Computed values

With PBEsol, we obtain for the lutetium zirconium niobium oxide LuZr2NbO8 (I-4, tetragonal) (remark: without LO-TO splitting) a highest zone-center phonon frequency of 771 cm-1. With HSE06, we obtain for Ca2PdCuAl4 intermetallic (Amm2, orthorhombic) (remark: without LO-TO splitting) a highest zone-center phonon frequency of 313 cm-1. With PBEsol, we obtain for the rubidium copper oxide RbCuO (I4/mmm, tetragonal) (remark: without LO-TO splitting) a highest zone-center phonon frequency of 607 cm-1. With MACE-MPA-0 (machine-learned potential), we obtain for Pb5Se3Te2 (R3m, rhombohedral) (remark: without LO-TO splitting) a highest zone-center phonon frequency of 146 cm-1. With PBEsol, we obtain for CdHgZn2Se4 (Cm) (-1% uniaxial strain along [100]) (remark: without LO-TO splitting) a highest zone-center phonon frequency of 210 cm-1. With SG4, we obtain for cubic BaZrO3 (+3% shear strain between [110] and [001]) (remark: without LO-TO splitting) a highest zone-center phonon frequency of 513 cm-1. In experiments on unstrained BaZrO3 (cubic perovskite, Pm-3m), the highest zone-centre phonon is 516 cm⁻¹ (single crystal, infrared reflectivity with Kramers-Kronig analysis). Calculations on Na5Al2 (R-3m) with PBEsol (remark: without LO-TO splitting) yield a highest zone-center phonon frequency of 275 cm-1. Calculations on the rubidium lutetium indium iodide RbLuIn2I6 (R3, rhombohedral) with PBEsol (remark: without LO-TO splitting) yield a highest zone-center phonon frequency of 125 cm-1. With SevenNet-0 (machine-learned potential), we obtain for ReInAl2 intermetallic (I4/mmm, tetragonal) (remark: without LO-TO splitting) a highest zone-center phonon frequency of 260 cm-1. Calculations on the titanium cobalt silicide TiCoSi (P-62m, hexagonal) (-1.2% uniaxial strain along [11-20]) with PBEsol (remark: without LO-TO splitting) yield a highest zone-center phonon frequency of 453 cm-1. With r2SCAN, we obtain for K2AuBr2Cl2 (Cmmm, orthorhombic) (-1% biaxial strain in the (001) plane) (remark: without LO-TO splitting) a highest zone-center phonon frequency of 266 cm-1. Calculations on Ta7Pt intermetallic (I4/mmm, tetragonal) with HSE06 (remark: without LO-TO splitting) yield a highest zone-center phonon frequency of 194 cm-1.